Calculated properties

formula; symmetry; case; functional; remark; computed band gap E_g [eV]; measured
LuGe2NbO8; I-4; -; LDA; -; 2.8; -
MgCoMn₃O₈; No. 186; -; HSE06; not the ground state; 2.6; -
Pb₂SnS₂Te; No. 164; -; HSE06; -; 0.6; -
IrAl₂; No. 71; on the lattice of NiAl2; r²SCAN-L; -; 0.0; -
K₂Al₂Se₃Te; No. 5; -; r²SCAN+D3(BJ)-ATM; -; 3.2; -
MgScNi; No. 107; -; HSE06; -; 0.0; -
GaAl₂As₃; No. 119; +1.2% biaxial strain in the (110) plane; HSE06; -; 2.0; -
Y4Au3Li; P4/mmm; -; HSEsol; -; 0.0; -
HfZr₂C₃; No. 156; -0.8% biaxial strain in the (0001) plane; RS-DDH; -; 0.7; -
antiperovskite Cr₃PtN; -; -; r²SCAN+rVV10; -; 0.0; -
ordered MgSe₀.₂Te₀.₈; No. 119; on the lattice of Mg5STe4; HSE06; -; 3.2; -
CsSrBiBr₆; No. 149; -; HSE06; -; 4.5; -
In; I4/mmm; -; HISS; -; 0.0; band gap 0 eV (a metal, no gap)
Bi₂O₂Se; No. 71; -; PBEsol; -; 0.7; -
InPSTe₃; No. 1; -; PBEsol; -; 0.2; -
TaMoS₄; No. 1; -; HSE06+D3(BJ); -; 0.0; -
SnMoS₂Se₂; No. 156; -; HSE06; -; 0.0; -
MgAcSiBr; No. 166; on the lattice of MgAcGeBr; HSE06+D3(BJ); -; 1.4; -
Pb₃Sn₂SeTe₄; No. 160; -; HSE06; -; 0.5; -
ordered InSb₀.₅P₀.₅; No. 115; -; HSE12s; -; 0.4; -
Ba₄Se₂BrCl₃; No. 8; -; evGW0@r²SCAN; -; 5.2; -
SrPtSb2; Cmmm; -; PBEsol; -; 0.0; -
Li₂TiI₆; No. 148; on the lattice of Li2HfI6; RS-DDH; -; 2.2; -
HfZnCuAl; No. 216; -; HISS; -; 0.0; -
AuGaTe₂; No. 122; on the lattice of AuAlTe2; HSE06; -; 0.3; -
SrRu₂Si₂; No. 139; -; HSE03; -; 0.0; -
Y₂Rh₃Si; No. 166; -; HSE12s; -; 0.0; -
LiBaAs; P4/nmm; -; vdW-DF3-opt1; doubtful: the gap is so narrow that the bands may be crossed or inverted; 0.1; -
gamma'-MoC; -; at 12 GPa; HSE06; -; 0.0; MoC (phase not stated) at ambient pressure: band gap 0 eV (a metal, no gap)
SrGeF₆; No. 225; -; r2SCAN; doubtful: two programs disagree under PBEsol; 7.2; -
SnHfSi₂O₈; No. 35; -; AM05; -; 2.7; -
YAuSn; No. 186; -; SCAN+rVV10; -; 0.0; -